TiO2 [P42/mnm], on the lattice of SnO2 by DFT (PBE) -> calculated band gap 1.55 eV [lab value: unstrained TiO2 (rutile, P42/mnm): band gap = 3.0 eV (direct)]
ordered RuGe0.75Sn0.25 [R3] by hybrid DFT (HSE06) (remark: doubtful: the step to a band edge, which was taken from another method's bands, may not hold here) -> calculated band gap 0.39 eV
ordered Sn0.5Si0.5O2 [P21/c] by GW (G0W0@PBE) -> calculated band gap 4.15 eV
GeSiTaTi [Pmmn], +1.2% (100) biaxial strain by DFT (PBE) -> calculated band gap 0.00 eV
Al8Fe4Y [I4/mmm], +0.8% (001) biaxial strain by DFT (PBEsol) -> calculated band gap 0.00 eV
ordered In1.5Al0.5O3 [R3] by DFT (PBE) -> calculated band gap 1.56 eV
ordered Ta0.4Nb0.6C [Immm], uniaxial [100] strain of -0.75% by revPBE -> calculated band gap 0.00 eV
SrRuO3 [Imma] by HSEsol -> calculated band gap 0.00 eV [lab value: SrRuO3 (Pnma): band gap = 0 eV (a metal, no gap)]
HfNb2MoN4 [P2/m], +1% biaxial strain in the (001) plane by optB88-vdW -> calculated band gap 0.00 eV
ordered Hf0.5Zr0.5SnSe4, atomically thin sheet, biaxial in-plane strain ε = +3% by rSCAN -> calculated band gap 0.00 eV
BiInO2 [P4mm] by PBE+D3(BJ) -> calculated band gap 0.00 eV
MoS6Sn2 [C2/m], uniaxial [100] strain of +1% by rev-vdW-DF2 -> calculated band gap 0.00 eV